First-principles data

PBE+D3(BJ) run on MnC2O6 in P21/c, sheet, 2 layers finished: maximum spin magnetic moment on a single atom = 2.893 Bohr magnetons
DFT-PBE run on CsBr in I4/mmm, no. 139, Te substitutional on Br (Te_Br), biaxial ε∥ = -1.5% on (001), doping level 1/16 (remark: doubtful) finished: maximum spin magnetic moment on a single atom = 0.342 Bohr magnetons
DFT-HSE06 run on Fe2TeO6 in P42/mnm (remark: not the ground state) finished: maximum spin magnetic moment on a single atom = 2.602 Bohr magnetons; vs experimental value: ordered moment 4.19 μB (powder, for Fe, 4.2 K, neutron diffraction)
DFT-PBE run on FeCuOSe (11-20) surface in P3m1, no. 156, 7.0 Å slab (remark: not the ground state) finished: maximum spin magnetic moment on a single atom = 3.226 Bohr magnetons